Calculated properties

| Compound | Symmetry | System | Functional | Volume [Å³/atom] | experiment |
|---|---|---|---|---|---|
| Sn4CuAu3 | P-3m1, trigonal | under biaxial strain of -2% in the (0001) plane | DFT-PBE | 22 | - |
| Zn2PH | P-6m2, hexagonal | at a pressure of 4 GPa | DFT-r2SCAN | 15 | - |
| NiAs-type MoN | P63/mmc | - | DFT-PBE | 10 | MoN (P63mc): volume = 10.01 Å³/atom (diffraction) |
| zinc-blende CdTe | F-43m, cubic | - | DFT-r2SCAN | 35 | volume = 34.01 Å³/atom (diffraction) |
| ZrHfO4 | Pmc21 | - | DFT-PBE | 12 | - |
| Fe3Pt6Ni2Ag | C2/m, monoclinic | under biaxial strain of -2.4% in the (010) plane | DFT-PBE | 14 | - |
| cuprite (Cu2O) | - | - | PET-OMAD-S (machine-learned potential) | 13 | volume = 12.97 Å³/atom (diffraction) |
| TiC | P-6m2, hexagonal | - | DFT (LDA) | 10 | TiC (Fm-3m): volume = 10.13 Å³/atom (diffraction) |
| SrPb3 | Pm-3m, cubic | under biaxial strain of +2% in the (111) plane | PET-OMAD-S (machine-learned potential) | 31 | unstrained SrPb3 (P4/mmm): volume = 30.84 Å³/atom (diffraction) |
| In2AlAsSb2 | Imm2, orthorhombic | - | PET-OMAD-S+D3(BJ) (machine-learned potential) | 29 | - |
| ordered Hf0.75Ti0.25N | Pm-3m, cubic | under biaxial strain of +1% in the (111) plane | SevenNet-0 (machine-learned potential) | 11 | - |
| Cu2PBr | P-6m2, hexagonal | - | PBE+D3(BJ) | 20 | - |